* 3C-silicon carbide: PET-OMat-S (machine-learned potential) volume 10.5 Å³ per atom [observed: volume 10.35 Å³/atom (diffraction)]
* (100) tetragonal La2Ni2In surface in P4/mbm, 7.5 Å slab: DFT (r2SCAN) density of states within about 0.2 eV of the Fermi level 0.714 states/eV per atom
* monoclinic SnSi5Ge5C in Pm: PET-MAD-S 1.6 (machine-learned potential) longitudinal speed of sound in a polycrystal 5.766 km/s, transverse speed of sound in a polycrystal 3.305 km/s, elastic Debye temperature 401.1 K
* CsCl-type MgRh in Pm-3m, (110) surface, 13.1 Å film: DFT-PBEsol density of states within about 0.2 eV of the Fermi level 0.774 states/eV per atom
* TiSnSe4 in P21/m, sheet, 2 layers: r²SCAN+rVV10 theoretical band gap 0.33 eV
* 2H-tungsten ditelluride, nanosheet, 4-layer stack: DFT-PBEsol ionization potential 4.62 eV
* trigonal Ga3AsSb2 in P3m1, substitutional Mg on the Ga site (MgGa) (next to 1 As and 3 Sb), 1 out of 12: DFT-PBE substitution energy 0.32 eV
* Al2B2N2AsP in Pmm2: PET-OMAD-S (machine-learned potential) (remark: doubtful: it includes the strain energy of another functional's geometry) energy of mixing from AlBNAs and AlBNP in the P-6m2 structure -5.040 meV/atom